DFT results

compound, symmetry, observed, method, remark, calculated band gap [eV]
MgSb2, I4122, -, HSE, -, 1.30
BiCsSr, #129, -, DD-r²SCANH with spin-orbit coupling, -, 1.49
HfZr7O12S4, P21, -, HSE, -, 2.05
Bi2NaO11Sb3, #201, -, HSE, -, 4.23
O2Ti, #12, O2Ti (phase not stated): band gap 3.05 eV (at T above 800 K), HSE, -, 4.52
DyInO3, #148, -, HSE, 4f levels left out, 4.51
Cu2Ge5P8Zn, #119, -, HSE, -, 0.27
Ca3V2O8, C2/m, "Ca3V2O8 (R3c): optical gap 3.5 eV (fundamental absorption boundary, optical absorption)", HSE, -, 5.12
H4Lu2O2Sr, #139, -, r²SCAN, -, 0.64
Mg4CdS5, I4/m, -, HSE, -, 3.01
CRu3V, #221, -, HSE, -, 0.00
Al4Mg3N6, #164, -, evGW0, -, 2.41
Se2Sn, #137, "Se2Sn (P-3m1): optical gap 1.21 eV (300 K, piezoreflectance)", G0W0 with spin-orbit coupling, -, 1.32
InS, #160, "InS (β, orthorhombic, Pnnm): band gap 2.07 eV (indirect)", HSE06+D3, -, 1.67
CHf6I12, #148, -, HSE, -, 0.74
K2MgTe2, #36, -, DD-r²SCANH with spin-orbit coupling, -, 3.46
AuF3O9S3, #14, -, HSE06+D3, -, 3.37
S4Sc3, #139, -, r²SCAN, -, 0.00
MgCu6Zn5, C2/m, -, r²SCAN, -, 0.00
N2Nb2O6TiZr, #2, -, r²SCAN, -, 2.52
Al7Ga5O17, #8, -, HSE, -, 3.99
Al3B3H3O12Y, #146, -, HSE06 with spin-orbit coupling, -, 7.77
Mg2O12Zr5, #2, -, r²SCAN, -, 4.51
CaLa2N6Ta2, #139, -, HSE, -, 0.77
B6O18Sr3TiZr2, #2, -, DD-RSH-CAM with spin-orbit coupling, -, 7.37
Cl46Ge7PdRb16, #139, -, HSE, -, 2.73
Sr2La3Nb3O14, C2, -, HSE, -, 4.32
GdO6RbTi2, #36, -, HSE, -, 4.51
AlF4In, #74, -, HSE, -, 1.77
CsN2V, #15, -, HSE, -, 1.84
YbMg2Nb6O11, P-3m1, -, HSE, -, 0.00
O12VW6, #148, -, HSE, -, 1.28